Be2 Te3 Zn1 (space group Cc) by r2SCAN => bulk modulus B 56 GPa
Be1 Mg1 O2 (space group I-42d) by r2SCAN => bulk modulus B 164 GPa
Cs2K2MgIn2As4 (space group Pccm) by r2SCAN => bulk modulus B 18 GPa
Ca6Mn5TiO18 (space group P21/c) by r2SCAN+U => bulk modulus B 193 GPa
Cu2 Fe1 Pd5 Pt4 (space group P4/mmm) by r2SCAN => bulk modulus B 205 GPa
K1 Mo8 O32 Pb7 (space group P-4) by r2SCAN => bulk modulus B 69 GPa
K5LiIn2NHS5 (space group P-1) by r2SCAN+rVV10 => bulk modulus B 25 GPa
Hf3AsS3 (space group P63/m) by r2SCAN => bulk modulus B 74 GPa
Sb2 Te3 (space group P21/m) by r2SCAN+D4 => bulk modulus B 25 GPa; vs experiment: Sb2 Te3 (alpha, rhombohedral, R-3m): bulk modulus 36.1 GPa (powder, equation of state from earlier experiments)
CaHf2N3 (space group C2/m) by r2SCAN => bulk modulus B 215 GPa
Cs1 Te3 Y2 (space group P-6m2) by r2SCAN+rVV10 => bulk modulus B 36 GPa
As1 Be1 Na1 (space group P63/mmc) by r2SCAN+rVV10 => bulk modulus B 49 GPa